Within PBE, ZnCd2MgTe4 (space group Cm, No. 8) is found to have a hole mass (harmonic mean over directions) of 0.217 m_e, a shear modulus (Hill average) of 14.03 GPa, a Young's modulus (Hill average) of 37.62 GPa, a Poisson's ratio (Hill average) of 0.341 and a longitudinal speed of sound in a polycrystal of 3.382 km/s. TiO2(B) (space group C2/m, No. 12) (under biaxial strain of +0.8% in the (001) plane) was studied in PET-OMat-S (machine-learned potential), where its volume equals 12.3 Å³/atom. In the lab, unstrained TiO2 (P42/mnm) shows a volume of 10.41 Å³/atom (diffraction). Within SevenNet-l3i5 (machine-learned potential), Al6Co2Pt (space group P4/mmm, No. 123) (at 2 gigapascals) is found to have a volume of 15.5 Å³/atom. YReFe2Si2 (space group Cmmm) was studied in SCAN, where its density of states within about 0.2 eV of the Fermi level equals 0.557 states/eV per atom, its spin polarisation near the Fermi level equals -19.99 % and its largest spin moment on one atom equals 2.035 μB. ZrTe2 (space group P-3m1, No. 164) (at 6 gigapascals) was studied in PBE+D3(BJ), where its resistivity times mean free path, ρλ (in the basal plane) equals 15.77 10⁻¹⁶ Ω m² and its resistivity times mean free path, ρλ (along c) equals 49.35 10⁻¹⁶ Ω m². Within PBE, VPO5 (space group P4/n, No. 85) (remark: doubtful: it includes the strain energy of another functional's geometry) is found to have an energy relative to the C2/c structure of -67.54 meV/atom. BaHfSi3O9 (space group P-6c2) was studied in BLYP, where its energy of formation equals -3.14 eV/atom. A two-dimensional structure of MoSTe was studied in HSE06@PBE, where its calculated band gap equals 1.61 eV. Within PET-OMat-S (machine-learned potential), PbLa3 (space group Pm-3m, No. 221) is found to have a longitudinal speed of sound in a polycrystal of 2.857 km/s, a transverse speed of sound in a polycrystal of 1.528 km/s and an elastic Debye temperature of 158.8 K. Within PBE, ReMo (space group R-3m, No. 166) is found to have a density of states within about 0.2 eV of the Fermi level of 0.914 states/eV per atom, a mean Fermi velocity of 6.287 10⁵ m/s and an energy relative to the Cmm2 structure of 86.88 meV/atom. NiPS3 (space group C2/m, No. 12) (under biaxial strain of +2% in the (001) plane) was studied in PBE+D3(BJ), where its calculated smallest direct gap equals 0.760 eV. As measured, unstrained NiPS3 (monoclinic layered, C2/m) has a band gap of 1.8 eV (single crystal, spectroscopic ellipsometry). B1 NaH was studied in PBEsol, where its mean electronic relative permittivity equals 3.260, its long-wavelength refractive index (mean over directions) equals 1.806 and its birefringence (extraordinary less ordinary index) equals 0.000. Experimentally, NaH (Fm-3m) has a refractive index of 1.47 (B1, at 589 nm). Sn3SiGe2 (space group Imm2, No. 44) (under biaxial strain of +2% in the (001) plane) was studied in PBEsol, where its longest distance from Si to its first shell of neighbours equals 2.621 Å and its strain normal to the (001) plane equals -1.928 %. Within PBE, Nb5Ta2C7 (space group C2/m, No. 12) (C2/m ordering, 33% unlike pairs) is found to have a density of states within about 0.4 eV of the Fermi level of 0.353 states/eV per atom. Within LDA, SnSSe (space group P3m1, No. 156) (P3m1 ordering, 40% unlike pairs) (remark: doubtful: it includes the strain energy of another functional's geometry) is found to have an energy of formation of -0.40 eV/atom. SnSiO4 (space group Cmmm, No. 65) was studied in WC, where its volume equals 10.1 Å³/atom. GaSc5N6 (space group C2/m, No. 12) was studied in PBEsol, where its lowest optical phonon at the zone centre (negative if imaginary) equals 103.0 cm⁻¹. NbTa2N3 (space group P-62m, No. 189) (at 4 gigapascals) was studied in rSCAN, where its density of states at the Fermi level equals 0.103 states/eV per atom. GaAl4InN6 (space group P3m1, No. 156) was studied in PET-OMat-S (machine-learned potential), where its bulk modulus equals 171 GPa. In2SeS (space group P-6m2, No. 187) was studied in LDA, where its hole mass (harmonic mean over directions) equals 0.149 m_e, its shear modulus (Hill average) equals 16.11 GPa, its Young's modulus (Hill average) equals 41.31 GPa, its elastic constant C11 equals 76.57 GPa and its elastic constant C12 equals 25.84 GPa. ScLiAg2F6 (space group Fm-3m, No. 225) (at 6 gigapascals) was studied in PBE, where its calculated smallest direct gap equals 2.664 eV. TiZrPb2O6 (space group R3m, No. 160) (+1% (0001) biaxial strain, out-of-plane dimension fixed) was studied in r2SCAN, where its hole mass (harmonic mean over directions) equals 0.700 m_e, its energy relative to the unstrained cell equals 2.876 meV/atom and its mean in-plane stress, positive in tension equals 3.327 GPa. Fe2Ni (space group Fd-3m) was studied in PBE, where its density of states within about 0.2 eV of the Fermi level equals 0.858 states/eV per atom, its spin polarisation near the Fermi level equals -20.99 % and its largest spin moment on one atom equals 2.108 μB. orthorhombic FeTe2 (-1% uniaxial deformation along [010]) was studied in PET-OMat-S (machine-learned potential) (remark: without LO-TO splitting), where its top optical phonon equals 266 cm-1.